Calculated properties

| compound | symmetry | system | functional | remark | calculated smallest valence-to-conduction band separation at the same k-point [eV] | experimental value |
|---|---|---|---|---|---|---|
| Nd₄InSbS₉ | P4₃2₁2, #96 | - | HSEsol | 4f levels left out | 3.00 | - |
| In4(P2S6)3 | P21/c | on the r2SCAN+rVV10 structure | LC-ωPBE | - | 7.64 | - |
| Cs₂CdSn₃Se₈ | P2₁2₁2₁, #19 | - | PBE0 | - | 3.02 | band gap 2.16 eV (orthorhombic) |
| rock-salt SrSe | Fm3̄m, #225 | based on the r²SCAN-rVV10 crystal structure | GLLB-SC | - | 4.92 | smallest direct gap 4.47 eV (NaCl structure, 2 K, at X) |
| beta-CdTeO₃ | - | - | r²SCAN0 | - | 5.00 | - |
| BSb | F4̄3m, #216 | at the r2SCAN geometry | mBJ | - | 3.07 | - |
| TlHgCl₃ | Pnma, #62 | - | vdW-DF2 | - | 2.28 | band gap 2.74 eV (single crystal, 292 K, optical absorption edge) |
| sillenite-type Bi₁₂GeO₂₀ | - | at the r2SCAN geometry | hybrid DFT (HSE06) | - | 3.97 | - |
| Bi2ZnB2O7 | Pba2 | - | HSEsol | - | 3.85 | - |
| Cs₂SnP₂Se₆ | P2₁/c, #14 | based on the r²SCAN-rVV10 crystal structure | G0W0@HSE06 | - | 3.49 | band gap 2.06 eV (monoclinic) |
| tetragonal scheelite BiVO4 | I41/a | - | B3LYP | - | 3.88 | - |
| ZrSeS | P3m1 | - | B3LYP | it relaxed far from the starting structure | 2.44 | - |